r2SCAN gives Cs4PbCTe (R3m) a computed band-gap energy of 1.20 eV.

PBEsol predicts that YNbCoAu (Amm2) (+1.5% uniaxial strain along [001]) has a computed band-gap energy of 0.00 eV.

In the lab, BiSBr (Pnma) shows an optical gap of 1.96 eV (optical absorption). PBE+D3 predicts that demicheleite-(Br) (BiSBr) has a computed band-gap energy of 1.78 eV.

PBEsol gives a two-dimensional (2D) nanosheet of CPH6F a computed band-gap energy of 4.15 eV.

HSE06@PBE gives InGa2AlO6 (R3) a computed band-gap energy of 4.34 eV.

optB88-vdW predicts that Zr2Ta (P3m1, no. 156) has a computed band-gap energy of 0.00 eV.

WC predicts that a two-dimensional (2D) nanosheet of Pt3TeS2Se3 has a computed band-gap energy of 1.41 eV.

Experimentally, AuMn (phase not stated) has a band gap of 0 eV (metallic, no gap). PW91 gives AuMn (Pm-3m, no. 221) (remark: not the ground state) a computed band-gap energy of 0.00 eV.

PBEsol gives Ta5HfC3Si3 (Cm, no. 8) ((001) biaxial strain, ε∥ = -3%, ε⊥ = 0) a computed band-gap energy of 0.00 eV.

In experiments on ZnS0.5Te0.5 (alloy), the band gap is 2.36 eV. r2SCANh gives ordered ZnS0.5Te0.5 (P3m1, no. 156) (ordered P3m1 structure with 12% unlike-atom pairs) a computed band-gap energy of 1.24 eV.

r2SCAN gives Ag2NiGe (P3m1, no. 156) (external pressure of 5 GPa) a computed band-gap energy of 0.00 eV.

LDA (VWN) gives La3YO6 (R-3, no. 148) ((0001) biaxial strain, ε∥ = -3%, ε⊥ = 0) a computed band-gap energy of 3.70 eV.

PBE gives SnGeTe2 (Cm) a computed band-gap energy of 0.25 eV.

LDA gives MgGeO2 (P4/nmm, no. 129) a computed band-gap energy of 1.36 eV.

PBEsol predicts that ordered Mg0.5Cd0.5SnO3 (Pmn21, no. 31) (under biaxial strain of +1.5% in the (001) plane) has a computed band-gap energy of 1.39 eV.

In experiments on unstrained CoAs2 (P21/c), the band gap is 0.35 eV (thermal gap, approximate). PBEsol predicts that CoAs2 (Pnnm, no. 58) (uniaxial [100] strain of +2%) has a computed band-gap energy of 0.00 eV.

mBJ gives cubic PbZrO3 (Pm-3m) a computed band-gap energy of 3.54 eV.

r2SCAN predicts that Ti2ZrMoSi4 (Pm) (+3.6% uniaxial strain along [100]) has a computed band-gap energy of 0.00 eV.

HSEsol predicts that a sheet of In2GaSc3S9 has a computed band-gap energy of 2.69 eV.

PBEsol gives Zn2NI (P3m1, no. 156) a computed band-gap energy of 0.17 eV.

Experiment gives Cd0.5Zn0.5S0.5Se0.5 (wurtzite, P63mc) a band gap of 2.43 eV (film, 300 K, optical transmission). PBE+rVV10L predicts that ordered Cd0.5Zn0.5S0.5Se0.5 (R3m, no. 160) has a computed band-gap energy of 0.62 eV.

r2SCAN+rVV10 gives W3MoTe8 (P-6m2) a computed band-gap energy of 0.92 eV.

Experiment gives unstrained LiCuIn2Se4 (alloy, I-42d) a band gap of 1.5 eV. PBE+D3 predicts that LiCuIn2Se4 (I-4, no. 82) (under biaxial strain of -2.4% in the (001) plane) has a computed band-gap energy of 0.37 eV.

PBE+rVV10L predicts that CdMnSSe (R3m, no. 160) (under biaxial strain of +2% in the (0001) plane) has a computed band-gap energy of 0.00 eV.

PBE0 gives ordered Hf0.25Zr0.75O2 (I-42m, no. 121) (under biaxial strain of -2.4% in the (001) plane) a computed band-gap energy of 6.78 eV.

PBE predicts that Zr2N2O (P21/m, no. 11) (P-1 symmetry prior to optimization) has a computed band-gap energy of 1.04 eV.

r2SCAN gives ordered In0.5Al1.5O3 (Cm, no. 8) a computed band-gap energy of 4.00 eV.

GW (G₀W₀@PBE) predicts that PbTiO3 (Amm2, no. 38) (lattice parameters set to PbZrO3 values) has a computed band-gap energy of 4.03 eV.

PW91 gives HfZrO4 (P-4m2) (-1.6% biaxial strain in the (001) plane) a computed band-gap energy of 4.39 eV.

Measurements on unstrained MoB2 (hexagonal, P6/mmm) find a band gap of 0 eV (metallic, no gap). PBEsol gives MoB2 (P6/mmm, no. 191) (lattice parameters set to MnB2 values) a computed band-gap energy of 0.00 eV.

PBE gives CsSbF6 (R-3, no. 148) a computed band-gap energy of 4.32 eV.

r2SCAN gives Sr3Hf2SnO9 (P4/mmm, no. 123) a computed band-gap energy of 3.78 eV.